Formula  Symmetry  System  Method  Remark  Result  measured
sinoite (Si2N2O)  -  point defect Sb_Si, on 1 of 12 sublattice sites  DFT-PBE  doubtful: it includes the strain energy of another functional's geometry  substitution energy E_sub 6.65 eV  -
B11 TiCu  -  (101) slab, 16.6 Å thick film  DFT-r2SCAN  -  work function φ 4.37 eV  -
TaN  -  (11-20)-oriented film, thickness of about 10 Å, with substitution of the outermost Ta by V  DFT-PBE  -  total magnetic moment per atom 0.22 Bohr magnetons per atom  -
InVO4  I41/a, no. 88  -  PET-MAD-S 1.6 (machine-learned potential)  -  atomic volume 11.0 Å³ per atom  InVO4 (Cmcm): volume = 13.53 Å³/atom (diffraction)
MoW2N3  R32, no. 155  neutral point defect B_i, cell size N_atoms = 24  DFT-PBE  -  density of states within about 0.4 eV of the Fermi energy 0.447 states/eV per atom  -
AgAlSSe  Cc, no. 9  (010) slab, 8.2 Å thick film  DFT-r2SCAN  doubtful: it includes the strain energy of another functional's geometry  γ_surf 0.47 J m-2  -
InGaSeTe  R3m, no. 160  -  SCAN  -  conduction-band effective mass 0.09 m_e  -
w-BN  P63mc, no. 186  (10-10) slab, 13.2 Å thick film  RPBE  -  CBM depth below vacuum 2.47 eV  BN (cubic, F-43m): electron affinity = -0.3 eV